CuAu5Sn4 (I4), (110) slab, 5.9 Å thick layer; N12 (remark: doubtful); D(E) averaged from about 0.2 eV below to about 0.2 eV above EF 0.387 states/eV per atom
Y3InN2 (P6_3/mmc); DFT-LDA; D(E) averaged from about 0.4 eV below to about 0.4 eV above EF 0.410 states/eV per atom
Ba6CaMg, (100) film, film thickness ca. 10 Å, Miller indices {110} in the underlying tetragonal lattice, Li substitution at the outermost Ca positions; r2SCAN meta-GGA; work function φ 2.38 eV
Hf3Ta2S5Se5 (P3m1), As substituting for S (As_S) (site 1 of 5), on 1 of 15 sublattice sites; OFR2; D(E) averaged from about 0.4 eV below to about 0.4 eV above EF 0.315 states/eV per atom
Sr2YTaO6 (P21/c), Ru substituting for Ta, 1 in 4; HSE06 hybrid DFT; theoretical largest eigenvalue gap in the neighborhood of the Fermi level 2.995 eV; theoretical occupied-unoccupied gap 2.995 eV; net magnetic moment of the simulation cell (spin only) 3 μ_B; vs experiment: undoped Sr2YTaO6 (P21/c): optical gap = 4.7 eV (at room temperature, from the onset of optical absorption)
Mg2Pd (I4_1/amd), neutral vacant Mg site (Va_Mg) (6-fold site), simulation box of 48 atoms; HSE06 hybrid DFT; D(E) averaged from about 0.4 eV below to about 0.4 eV above EF 0.333 states/eV per atom
ilmenite SnTiO3, sheet, thickness 1 layer; rVV10; cleavage energy 0.33 J m-2
ScInMnSe3 (Cmcm), (110) slab, 7.4 Å thick layer; r2SCAN meta-GGA (remark: not the ground state); ionization energy 4.74 eV